First-principles data

DFT-LDA predicts that the (010) surface of In3Ga2P5 (space group Imm2) (10.1 Å film) (remark: doubtful: it includes the strain energy of another functional's geometry) has an E_surf of 0.9 J/m2.
HSE gives a Co1 Mo4 Nb5(110) slab (space group P4/mmm) (9.0 Å film) an electron work function of 4.6 eV.
r²SCAN+rVV10 gives neutral antisite iron on the manganese sublattice (Fe_Mn) in Al2 Fe1 Mn1 (space group I-4m2) (36-atom cell) a density of states within about 0.4 eV of the Fermi energy of 0.475 states/eV per atom, a DOS spin polarization near EF of -54.92 %, a total spin magnetic moment of the cell of 47.23 Bohr magnetons and a maximum site-projected spin moment of 3.206 Bohr magnetons.
SOGGA gives a N3 Sc1 Y2(11-20) slab (space group P-3m1) (6.7 Å film) an ionization energy of 3.0 eV.
N12 predicts that Li1 Rh1 Se2 (space group P-3m1) has a direction-averaged hole mass mh (harmonic mean) of 0.609 m0, a G_VRH of 35.40 GPa, a Hill Young's modulus EH of 89.25 GPa, a C11 of 142.0 GPa and a C12 of 50.62 GPa.
r²SCAN gives a bromine-for-selenium substitution (Br_Se) (5-fold site) in Ba1 Bi1 Se3 (space group P-1) (1 in 18) (remark: doubtful) a ΔE_sub of -0.4 eV.
MACE-MPA-0 (machine-learned potential) predicts that Mg1 Sb2 Sn1 (space group I-42d) has a formation energy per atom of -0.1 eV atom⁻¹.
GGA-PBEsol gives an Al2 Ba1 Te4(101) slab (space group P4/nbm) (10.5 Å film) an E_surf of 0.5 J/m2.
AM05 predicts that a tellurium-for-antimony substitution (Te_Sb) (site 4 of 4) in Al3 As4 In5 Sb4 (space group R3m) (1 in 12) has a computed ε(lowest unoccupied) − ε(highest occupied) of 0.000 eV.
HSEsol predicts that Na2LaSbTe2S2 (space group P2/m) has a bulk modulus of 35 GPa.
r²SCAN+SOC gives TiSi2 (space group P3212) a density of states within about 0.4 eV of the Fermi energy of 0.380 states/eV per atom.
r²SCAN predicts that Ni1 Pd1 Pt10 (space group Cm) (remark: doubtful: the cells may differ in a second way, such as a distortion that only some of them made, so their differences needn't come from the stated change) has a ΔE_mix vs. Amm2 Pt5Ni and Amm2 Pt5Pd of 30.48 meV per atom.
r²SCAN gives C2 Cu2 Lu1 Y1 (space group Fmmm) a formation energy per atom of -0.3 eV atom⁻¹.
GGA-PBEsol gives a neutral magnesium-site vacancy (V_Mg) (next to 5 Mg, 8 Ni and 1 Sc) in Mg3 Ni4 Sc1 (space group P4/mmm) (32-atom cell, from the pure elements) a formation energy E_f of 2.2 eV.
HSE12s predicts that the (110) surface of HgSb2 (space group I41/amd) (4.1 Å film) has an ionization energy of 4.5 eV.
r²SCAN+rVV10+SOC gives SrPb2F6 (space group Immm) a formation energy per atom of -3.1 eV atom⁻¹.
r²SCAN+rVV10 predicts that Ge substituting for P in TiP2O6F2 (space group P-3) (1 in 6) has a ΔE_sub of 5.1 eV.
HSE predicts that a neutral Bi vacancy in Ba5Sn2Bi (space group I4/mcm) (32-atom cell, from the pure elements) (remark: doubtful: it includes the strain energy of another functional's geometry) has a formation energy E_f of 3.4 eV.
DFT-LDA predicts that a Co(111) slab (space group Fm-3m) (6.0 Å film) has a net magnetic moment μ of 1.6 μB/atom.
PET-OMAD-S (machine-learned potential) gives a neutral oxygen-site vacancy (V_O) in Hf4 O1 (space group Pm-3m) (40-atom cell, Hf-rich) a formation energy E_f of 0.5 eV.
r²SCAN gives a sheet of Hf2 Te8 Ti1 Zr1 a density of states within about 0.4 eV of the Fermi energy of 0.318 states/eV per atom.
SevenNet-0+D3(BJ) (machine-learned potential) gives Al1 As2 Ga2 Sb1 (space group Imm2) a bulk modulus of 59 GPa.
rMS-RPBEl gives an antimony-for-copper substitution (Sb_Cu) (site 1 of 2) in As1 Cu3 S4 (space group Pmn21) (1 in 12) (remark: doubtful: it includes the strain energy of another functional's geometry) a ΔE_sub of 1.4 eV.
r²SCAN+SOC predicts that Cd1 Sn1 Yb1 (space group P-62m) has a computed energy band gap of 0.0 eV. In the lab, it shows a band gap of 0 eV (a metal, no gap).
DSH predicts that Ti substituting for Sc in Ra2ScCuO4 (space group P4/mmm) (1 in 4) has a computed ε(lowest unoccupied) − ε(highest occupied) of 0.000 eV, a total spin magnetic moment of the cell of 1 Bohr magnetons and a maximum site-projected spin moment of 0.211 Bohr magnetons.
r²SCAN+D3(BJ) gives a phosphorus-for-sulfur substitution (P_S) in S2 Sn1 (space group C2/m) (1 in 24) a lattice parameter a of 10.62 Å, a lattice parameter b of 6.454 Å, a c of 6.250 Å, an average bond length at the dopant site (2 nearest neighbors) of 2.518 Å and a ΔV/V (per-atom volumes) of -0.313 %.
BEEF-vdW gives a neutral silver interstitial (Ag_i) in Ag4 As3 Ba2 Bi1 (space group P-4m2) (30-atom cell, from the pure elements) (remark: doubtful: it includes the strain energy of another functional's geometry) a formation energy E_f of 1.6 eV.
HSE predicts that O4 Sr1 Te1 (space group C2/c) (remark: doubtful: two programs disagree under PBEsol) has a computed ε(lowest unoccupied) − ε(highest occupied) of 3.556 eV.
GGA-PBEsol gives Na4 S1 Se3 (space group P3m1) a bulk modulus of 26 GPa.
r²SCAN+rVV10 gives Bi substituting for Te (site 6 of 7) in Mo3VSeTe7 (space group P3m1) (1 in 21) a lattice parameter a of 3.513 Å, a c of 28.18 Å, an average bond length at the dopant site (3 nearest neighbors) of 2.891 Å and a ΔV/V (per-atom volumes) of 0.124 %.
r²SCAN+rVV10 predicts that an aluminum-for-iron substitution (Al_Fe) in Fe2 O3 (space group R-3c) (1 in 16) (remark: doubtful: the cells may be in different spin or electronic states, so their differences needn't come from the stated change) has a ΔE_sub of -4.4 eV.
r²SCAN predicts that a neutral gallium-site vacancy (V_Ga) (site 2 of 3) in Al3 Ga3 In1 P7 (space group R3m) (42-atom cell) has a maximum site-projected spin moment of 0.398 Bohr magnetons.